{"formula": "skippenite (Bi₂Se₂Te)", "sg": "No. 166", "case": "sheet, 3L", "xc": "PBEsol+D3(BJ)", "electron affinity [eV]": 4.67}
{"formula": "rhombohedral Bi₂Se₃", "sg": "No. 166", "case": "sheet, 2L", "xc": "PBE0@PBE", "calculated smallest direct gap [eV]": 1.557, "expt.": "Bi2Se3 (tetradymite-type layered, R-3m): optical gap 0.52 eV (few layers, film, 6 layers, optical absorption)"}
{"formula": "VCrO2Cl2", "sg": "Pmm2", "xc": "r2SCAN+rVV10", "largest spin moment on one atom [μB]": 2.958}
{"formula": "ordered Ga₀.₈Al₀.₂Sb", "sg": "No. 160", "case": "(112̄0) slab, film thickness 8.7 Å", "xc": "PBEsol", "electron affinity [eV]": 4.04}